Simulation summary

Experiment gives unstrained Ge (diamond cubic, Fd-3m) a highest zone-centre phonon of 300.5 cm⁻¹ (300 K, micro-Raman spectroscopy). 4H-Ge (biaxial ε∥ = -4.5%, (0001) plane) was studied in DFT (PBE) (remark: without LO-TO splitting), where its highest phonon wavenumber at q = 0 (without LO–TO splitting) equals 302 cm⁻¹.
A free-standing 2D crystal of HfZrSn₂S₈ was studied in DFT (PBEsol), where its directional harmonic mean hole mass ⟨1/mh*⟩⁻¹ equals 0.343 m_0.
Within DFT (PBEsol), antifluorite Mg₂Ge is found to have a lowest Γ-point phonon frequency excluding acoustic modes (imaginary reported as negative) of 215.8 cm⁻¹.
Within rev-vdW-DF2, GeTiCSn (space group R3m, rhombohedral) is found to have a formation energy from the elements of 0.24 eV atom⁻¹.
Within PW91, LiInTe₂ (space group P3m1, trigonal) (biaxial ε∥ = +0.75%, (0001) plane) (remark: without LO-TO splitting) is found to have a highest phonon wavenumber at q = 0 (without LO–TO splitting) of 326 cm⁻¹.
Within revPBE, a free-standing 2D crystal of WReTe₄ is found to have a density of electronic states g(E) within roughly 0.2 eV on either side of the Fermi level of 0.336 states/eV per atom.
HfTaNb₂C₄ (space group Cmmm, orthorhombic) was studied in r2SCAN meta-GGA, where its density of electronic states g(E) within roughly 0.2 eV on either side of the Fermi level equals 0.311 states/eV per atom.
LiGaO₂ (space group P4/mmm, tetragonal) (uniaxially strained by -1.6% along [001]) was studied in SevenNet-l3i5+D3(BJ) (machine-learned potential) (remark: without LO-TO splitting), where its highest phonon wavenumber at q = 0 (without LO–TO splitting) equals 693 cm⁻¹.
Within r2SCAN meta-GGA, In₂Fe₃AlO₉ (space group Cmcm, orthorhombic) is found to have a total magnetic moment per atom of 0.00 μB per atom.
Within LCBOP (force field), C (space group R3̄, rhombohedral) is found to have an E − E(diamond structure) of 1245 meV atom⁻¹.
Within DFT (PBEsol), a free-standing 2D crystal of HfZrSn₂Se₈ (+1.2% uniaxial strain along the shortest lattice vector) is found to have a work function φ of 5.88 eV.
Within MACE-MPA-0 (machine-learned potential), La2FeAlO6 (space group P4/mmm) (at 4.5 GPa) is found to have a V/N of 11.4 A^3/atom.
Within HSE06@PBE, Sn₂Ge₂SeTe₃ (space group Cm, monoclinic) (uniaxially strained by -1.6% along [001]) is found to have a calculated lowest direct band-gap energy E_dir of 0.669 eV.
WTa₃O₈ (space group Pmmm, orthorhombic) was studied in LAK, where its density of electronic states g(E) within roughly 0.4 eV on either side of the Fermi level equals 0.390 states/eV per atom.
Within r²SCAN+D3(BJ), Cd₄ZnHgTe₆ (space group Pm, monoclinic) is found to have a directional harmonic mean hole mass ⟨1/mh*⟩⁻¹ of 0.178 m_0.
CsS₂O₆ (space group Fd3̄m, cubic) was studied in r2SCAN meta-GGA, where its density ρ equals 4.910 g/cm^3, its ⟨dNN⟩ equals 1.873 Å, its a equals 9.255 Å and its average distance from the S site to its 6 nearest neighbors equals 1.751 Å.
Within HSE06 hybrid DFT, a free-standing 2D crystal of ordered WSe₁.₅Te₀.₅ (biaxially strained in plane by +2%) (remark: doubtful) is found to have an electron affinity (EA) of 3.98 eV.
Sr₂HfRuO₆ (space group P4/mcc, tetragonal) (biaxial ε∥ = +1.2%, (001) plane) was studied in DFT (PBE), where its a equals 5.752 Å, its cell length c equals 8.110 Å, its density ρ equals 6.818 g/cm^3, its ⟨dNN⟩ equals 2.155 Å, its distance from ruthenium to the closest atom in its first coordination shell equals 2.025 Å and its largest Ru–ligand distance in the first coordination shell equals 2.028 Å.
Within PBE+D4, K₂NaBiF₆ (space group P4/mmm, tetragonal) is found to have a calculated lowest direct band-gap energy E_dir of 3.316 eV.
ordered Ga₀.₅Al₀.₅N (space group R3m, rhombohedral) (R3m atomic arrangement with 25% mixed pairs) was studied in DFT (PBE), where its density ρ equals 4.612 g/cm^3 and its ⟨dNN⟩ equals 1.925 Å.
Within DFT (PBEsol), TiW (space group Cmmm, orthorhombic) (biaxial ε∥ = -1%, (001) plane) is found to have a V/N of 15.5 A^3/atom.
LaYB₈C₄ (space group I4/mmm, tetragonal) was studied in PET-OMat-S (machine-learned potential), where its B0 equals 218 GPa.
Within optB88-vdW, ordered InCl₀.₇₅Br₀.₂₅ (space group P4/mmm, tetragonal) (at 4.5 gigapascals) is found to have a calculated electronic band gap of 0.82 eV.
When unstrained GaAs (zincblende, F-43m) is measured, the hole mass is 0.45 m_e. zincblende GaAs (biaxial ε∥ = -1%, (110) plane) was studied in TASK, where its directional harmonic mean hole mass ⟨1/mh*⟩⁻¹ equals 0.160 m_0.